[r²SCAN+D3(BJ)] Li2CdSiSe2Te2 [Fmm2, #42]: average volume per atom = 26 A^3/atom
[r²SCAN] Ti3ZnGa3Ge2 [P-62m]: average volume per atom = 16 A^3/atom
[PBEsol] CsK2BiO4 [I-42m, #121], pressure: 5 GPa: average volume per atom = 19 A^3/atom
[r²SCAN] Mg2HgZnSe4 [P-4m2, #115]: average volume per atom = 26 A^3/atom
[HSE06] CdTiTeO6 [P312, #149]: average volume per atom = 12 A^3/atom
[PET-OMAD-S (machine-learned potential)] lithium hydride [Fm-3m, #225]: average volume per atom = 8 A^3/atom [measured: volume = 8.45 Å³/atom (diffraction)]
[PBEsol] CaPdAuAg [I-4m2, #119]: average volume per atom = 18 A^3/atom
[vdW-DF3-opt1] Mg3HgO4 [P3m1, #156]: average volume per atom = 13 A^3/atom